First-principles data

PBEsol gives the Pt/Co₃/Rh₁/Ag₁ stack under −2.5% strain a strain energy of magnet and cap of 2.02 J/m².
r2SCAN predicts that β-Zn2P2O7 [C2/m] has a volume of 10.8 Å³ per atom. When Zn2P2O7 (C2/c) is measured, the volume is 11.02 Å³/atom (350 K, diffraction).
r2SCAN+rVV10 predicts that the (110) surface of MgPd2Tl [Fm-3m] has a surface energy of 1.14 J/m².
r2SCAN gives PaNiTe [P4/nmm] a volume of 24.7 Å³ per atom.
PBE gives a (2 1 1)-oriented B2 PtSc surface a work function of 3.43 eV.
r2SCAN predicts that RhBaGe₃ [I4mm] has a net magnetic moment of 0.00 μB per atom.
r2SCAN gives Re₂SiB [Cmcm] a net magnetic moment of 0.00 μB per atom.
PBEsol predicts that CuLa₂Si₂ [Cmcm] has a volume of 22.2 Å³ per atom.
r2SCAN, with faces that PET-OMat relaxed and DFT didn't predicts that PaAcO₄ [R3̄m] has a formation energy of a 5 nm particle, from slabs that a learned potential alone relaxed of -3.854 eV per atom.
r2SCAN predicts that Tl2Si4O9 [P-3] has a formation energy of -2.56 eV per atom.
r2SCAN gives Ni₃Sr [R3̄m] a density of 7.12 g/cm³, an energy above competing phases of 77 meV/atom and a cohesive energy of 3.89 eV/atom.
r2SCAN+rVV10 gives BiPdBaH [P3m1] a calculated band gap of 0.00 eV.
PBE gives the (10-12) surface of LaY [P63/mmc] a surface energy of 0.84 J/m².
r2SCAN gives Li₂NaAs [P6₃/mmc] a formation energy of -0.63 eV per atom.
PBE predicts that Cu₈Rb₃S₆ [C2/m] has a net magnetic moment of 0.00 μB per atom.
r2SCAN+rVV10 predicts that KHf3Sb2 [P4/mmm] has a volume of 25.9 Å³ per atom.
RPBE predicts that a (0 0 1)-oriented ThCr2Si2-type Co₂LaSi₂ surface [I4/mmm] has an adsorption energy of H by RPBE of -0.23 eV, an adsorption energy of N by RPBE of -0.46 eV and an adsorption energy of H less that of N by RPBE of 0.23 eV.
r2SCAN predicts that Al₃Ba [I4̄m2] has a volume of 26.1 Å³ per atom.
VASP (PBEsol with hybrid band edges) gives a crystal of SnS with sodium doping of 10^18.7 per cm³, thermally annealed at 250 °C following 300 °C growth at anion share 1 under hydrogen at 10^0 bar (remark: hydrogen from H2 or its compound with the anion, whichever gives it the lower chemical potential) a log10 of the holes per cm³ of 18.72, an acceptor level of 0.00140 eV, a log10 of the solubility per cm³ of 19.70 and a supersaturation of -0.245 eV.
r2SCAN gives Ru₃Ta₆Y [P4/mmm] a formation energy of -0.33 eV per atom.
r2SCAN predicts that LaIrZnSn2 [P4/nmm] has a density of 9.22 g/cm³, an energy above competing phases of 15 meV/atom, a cohesive energy of 4.44 eV/atom and a states at Fermi level of 0.42 per eV per atom.
r2SCAN+rVV10 gives Nb₄Ba₂O₇ [I4/mmm] a formation energy of -2.75 eV per atom.
r2SCAN+U+rVV10 gives Ca2FeO3Br [P4/nmm] a largest atomic moment of 3.76 μB, a magnetisation of 0.00 T and a lead of parallel spins over the best other order of -224 meV per magnetic atom.
r2SCAN predicts that Nd4Ru3OsSi4 [P-4m2] has a volume of 20.6 Å³ per atom.